Measurements on ZnS (F-43m) find a highest zone-centre phonon of 277 cm⁻¹ (Raman scattering at room temperature). At the CHGNet 0.3.0+D3(BJ) (machine-learned potential) level, wurtzite zinc sulfide (No. 186) (remark: without LO-TO splitting) shows a highest zone-center phonon frequency of 278 cm⁻¹.

According to HSE06@PBE, a sheet of germanium selenide (GeSe) has a calculated smallest direct gap of 1.260 eV.

At the AM05 level, Cd2PbSSe2 (No. 164) (+3.6% isotropic strain within the (0001) plane) shows a volume of 24.3 Å³ per atom.

At the DFT (PBEsol) level, C7GeSi8 (No. 6) (+2% isotropic strain within the (100) plane) shows a volume of 11.7 Å³ per atom.

According to MACE-MPA-0 (machine-learned potential), MoSiZr (No. 189) has a bulk modulus of 198 GPa.

At the DFT (PBEsol) level, Ta2NbSbO10 (Pmm2) shows a density of 7.047 g/cm³, a mean distance to the nearest neighbour of 1.928 Å, a lattice constant a of 3.799 Å, a lattice constant b of 7.379 Å, a lattice constant c of 6.191 Å and a mean distance from the Sb site to its 5 nearest neighbours of 1.949 Å.

At the PET-OMat-S (machine-learned potential) level, Nb2MoRu9 (P4/mmm) (-3% biaxial strain in the (110) plane) shows a volume of 14.1 Å³ per atom.

According to LAK, HfN2W (No. 174) has a formation energy of -1.06 eV per atom.

At the DFT (PBE) level, a sheet of tin monoxide (SnO) shows a calculated smallest direct gap of 3.296 eV.

According to DFT (PBE), thiospinel LiS4Ti2 has a formation energy of -1.38 eV per atom.

At the rigid-ion Morse (force field) level, Ca2O3Zn (No. 71) shows a volume of 12.2 Å³ per atom.

At the MACE-MPA-0 (machine-learned potential) level, C4Co4SrY (No. 22) shows a bulk modulus of 183 GPa.

At the vdW-DF level, HfO6SiZn2 (No. 146) shows a hole mass (harmonic mean over directions) of 1.447 m_e.

At the DFT-LDA level, zinc-blende aluminum phosphide (under uniaxial strain of +1.2% in the [110] direction) (remark: doubtful: the result may have an error that comes from the set-up or the analysis) shows a mean electron effective mass of 0.33 electron masses.

At the DFT-LDA level, titanium monoxide (TiO) (No. 189) shows an energy relative to the C2/m structure of -68.63 meV/atom.

According to DFT (PBE), AgCu2Sn (No. 123) has a density of states within about 0.2 eV of the Fermi level of 0.306 states/eV per atom, a mean Fermi velocity of 10.81 10⁵ m/s, a shear modulus (Hill average) of 23.24 GPa, a Young's modulus (Hill average) of 64.54 GPa, a Poisson's ratio (Hill average) of 0.389 and a longitudinal speed of sound in a polycrystal of 3.759 km/s.

According to DFT (PBEsol), Ga3AlN4 (Pm) has a volume of 11.2 Å³ per atom.

Experiment gives unstrained YFe3 (R-3m) a saturation moment per atom of 1.31 μB. According to DFT (PBEsol), YFe3 (R-3m) (+1.5% uniaxial strain along [0001], other dimensions held) has a net magnetic moment of 1.23 μB per atom.

At the DFT-LDA level, Ti4Al2CN (P-3m1) (at 7.5 GPa) shows a density of states at the Fermi level of 0.468 states/eV per atom.

According to SevenNet-l3i5 (machine-learned potential), CoNiSn8 (No. 21) has a formation energy of -0.09 eV per atom.

According to DFT (PBE), Mn4O5 (No. 63) (remark: not the ground state) has a density of states within about 0.4 eV of the Fermi level of 0.437 states/eV per atom, a spin polarisation near the Fermi level of 59.27 % and a largest spin moment on one atom of 4.011 μB.

At the DFT-LDA level, gallium-I shows a density of states within about 0.2 eV of the Fermi level of 0.207 states/eV per atom.

According to RPBE, ordered Ga0.5Al0.5P (No. 115) has a volume of 21.6 Å³ per atom.

At the MACE-MPA-0 (machine-learned potential) level, PbAl2HfO6 (I-42m) shows a volume of 10.7 Å³ per atom.